Simulation summary

Calculations on Hg4S2SeTe (P3m1, #156) with Stillinger-Weber (force field) yield an elastic constant C44 of 17.43 GPa, a Poisson's ratio (Hill average) of 0.352, a longitudinal speed of sound in a polycrystal of 3.124 km/s, a transverse speed of sound in a polycrystal of 1.493 km/s and an elastic Debye temperature of 165.2 K.

With revPBE, we obtain for WReO6 (P4/mmm, #123) a volume of 13.8 Å³/atom.

With GGA-PBEsol, we obtain for zincblende GaP (+1% biaxial strain parallel to (110)) a lowest optical phonon at the zone centre (negative if imaginary) of 347.0 cm⁻¹.

With r²SCAN, we obtain for Ta2O5 (Cmmm, #65) a volume of 13.8 Å³/atom. Measurements on Ta2O5 (Pmmm) find a volume of 12.73 Å³/atom (diffraction).

Calculations on MoSn3S8 (R-3m) with PW91 yield a density of states within about 0.4 eV of the Fermi level of 0.478 states/eV per atom.

With GGA-PBEsol, we obtain for Zn2InAl3O8 (R-3m) a hole mass (harmonic mean over directions) of 1.773 m_e.

Calculations on Sb2Te3 (R-3m, #166) (at p = 4.5 GPa) with DFT-LDA yield a shear modulus (Hill average) of 36.51 GPa, a Young's modulus (Hill average) of 92.97 GPa, an elastic constant C11 of 113.8 GPa, an elastic constant C12 of 35.36 GPa, an elastic constant C13 of 54.55 GPa and an elastic constant C33 of 98.92 GPa. Experimentally, Sb2Te3 (R-3m) at ambient pressure has a shear modulus of 18 GPa (polycrystal, 300 K, resonant ultrasound) and a Young's modulus of 45 GPa (polycrystal, 300 K, resonant ultrasound).

Calculations on Cu2AuIn (F-43m, #216) (at p = 12 GPa) with GGA-PBEsol (remark: without LO-TO splitting) yield a highest zone-center phonon of 195 cm-1.

Calculations on TiTaGe2 (Amm2) with DFT-LDA yield a formation energy of -0.36 eV/atom.

With GGA-PBE, we obtain for MnPtNi2 (Pmm2) (-1.6% biaxial strain in the (010) plane) a lattice constant a of 3.622 Å, a lattice constant b of 3.802 Å, a lattice constant c of 7.267 Å, a density of 12.19 g/cm³, a mean distance to the nearest neighbour of 2.514 Å and a shortest distance from Pt to its first shell of neighbours of 2.563 Å.

Calculations on Pb3ZrTi2O9 (Pm) with GGA-PBE (remark: doubtful: it includes the strain energy of another functional's geometry) yield a formation energy of -2.33 eV/atom.

With GGA-PBE, we obtain for a sheet of MoReS3Se (remark: doubtful) a work function of 4.19 eV.

With GGA-PBE, we obtain for Fe2Co4ZnSi (R-3m, #166) a magnetic moment of 1.25 μB/atom.

With GGA-PBE, we obtain for CdO (F-43m, #216) a density of 6.253 g/cm³, a mean distance to the nearest neighbour of 2.229 Å, a lattice constant a of 5.148 Å and a mean distance from the Cd site to its 4 nearest neighbours of 2.229 Å. In experiments on CdO (rock salt, Fm-3m), the density is 8.2386 g/cm³ (300 K, X-ray density).

Calculations on TaNb7N8 (Fmm2, #42) (uniaxially strained by -3% along [001]) with PET-MAD-S 1.6 (machine-learned potential) yield an energy relative to the unstrained cell of 14.09 meV/atom and a uniaxial stress, positive in tension of -14.11 GPa.

With r²SCAN, we obtain for Na2Ti2Sb2O (I4/mmm, #139) a density of states within about 0.2 eV of the Fermi level of 0.323 states/eV per atom, a spin polarisation near the Fermi level of 34.25 % and a largest spin moment on one atom of 0.677 μB.

With PET-OMat-S (machine-learned potential), we obtain for Ti2IrCo2Al (Amm2, #38) (+0.75% biaxial strain parallel to (100)) a volume of 13.6 Å³/atom.

With WC, we obtain for TiIn (P4/mmm, #123) (uniaxially strained by +0.75% along [100]) a density of states within about 0.2 eV of the Fermi level of 0.786 states/eV per atom and a mean Fermi velocity of 3.725 10⁵ m/s.

With PET-OMat-S (machine-learned potential), we obtain for CdPbSTe (R3m, #160) (remark: without LO-TO splitting) a highest zone-center phonon of 231 cm-1.

Calculations on Ir4Pd4GeSi7 (Pm, #6) with r²SCAN yield a formation energy of -0.64 eV/atom.

With GGA-PBEsol, we obtain for SiSn (Cm, #8) (-2% biaxial strain parallel to (100)) a density of states within about 0.2 eV of the Fermi level of 0.108 states/eV per atom, an energy relative to the unstrained cell of 8.962 meV/atom and a mean in-plane stress, positive in tension of -2.639 GPa.

With GGA-PBEsol, we obtain for CaCoNiP2 (I-4m2, #119) (+3.6% strain along [001], no Poisson relaxation) a density of states within about 0.2 eV of the Fermi level of 0.727 states/eV per atom, a spin polarisation near the Fermi level of -30.82 %, a largest spin moment on one atom of 0.589 μB, an energy relative to the unstrained cell of 9.666 meV/atom and a uniaxial stress, positive in tension of 5.730 GPa.

Calculations on MnTe (Cmc21) (+1.5% uniaxial strain along [010]) with vdW-DF2 yield a magnetic moment of 0.00 μB/atom.

With B3PW91, we obtain for Sn5Si3 (P-43m, #215) a calculated smallest direct gap of 0.877 eV.

With r²SCAN, we obtain for HfZr3O8 (P-4m2, #115) (remark: doubtful: it includes the strain energy of another functional's geometry) a formation energy of -3.80 eV/atom.

Calculations on InScO3 (R3, #146) with GGA-PBE yield an elastic constant C33 of 166.2 GPa and an elastic constant C44 of 48.20 GPa.

Calculations on Ga4B2N3P3 (P3m1) with DFT-LDA yield a density of states within about 0.4 eV of the Fermi level of 0.147 states/eV per atom.

With GGA-PBE, we obtain for Ag3In3Sn2 (Pmm2, #25) a volume of 24.1 Å³/atom.

Calculations on Zn4S3Te (P3m1, #156) with r²SCAN+D3(BJ) (remark: without LO-TO splitting) yield a highest zone-center phonon of 346 cm-1.

Calculations on 2H-Si (uniaxially strained by +0.5% along [1-100]) with modified Tersoff (force field) yield an energy relative to the unstrained cell of 0.277 meV/atom and a uniaxial stress, positive in tension of 0.879 GPa.

Calculations on Nb2SSe2Te (P3m1, #156) (P3m1 ordering, 27% unlike pairs) with MACE-MPA-0 (machine-learned potential) (remark: doubtful: it includes the strain energy of another functional's geometry) yield an energy relative to the P3m1 order with 8% unlike pairs of -5.531 meV/atom.

Calculations on Si3C2Ge (P63mc, #186) with PET-OMat-S (machine-learned potential) yield a shear modulus (Hill average) of 60.52 GPa, a Young's modulus (Hill average) of 158.1 GPa, an elastic constant C11 of 213.4 GPa, an elastic constant C12 of 86.20 GPa, an elastic constant C13 of 97.76 GPa and an elastic constant C33 of 237.8 GPa.